Calculated properties

We ran r2SCAN meta-GGA on chalcopyrite copper indium diselenide (+2.4% biaxial strain in the (110) plane) and found that its volume is 25.3 Å³ per atom. In the lab, unstrained CuInSe2 (I-42d) shows a volume of 24.29 Å³/atom (diffraction). We ran DFT (PBEsol) on LiHf2N3 (space group P-3m1) and found that its elastic Debye temperature θD is 447.2 K. We ran TASK on Ta2CuAs4 (space group P-4m2) and found that its density of states N(E) averaged over approximately EF ± 0.2 eV is 0.320 states/eV per atom. We ran DFT (PBEsol) on La2CuSi (space group Fm-3m) (remark: without LO-TO splitting) and found that its maximum zone-center phonon frequency (no LO-TO splitting) is 214 1/cm.